CuTe2Cl (space group P2_1/c)
functional: HSE06
computed electronic band gap: 1.21 eV
experiment: optical gap = 1.2 eV (single crystal, 298 K, spectral reflectance)

GaP (gallium phosphide)
functional: r2SCAN+rVV10
computed electronic band gap: 1.79 eV
experiment: band gap = 2.26 eV (300 K)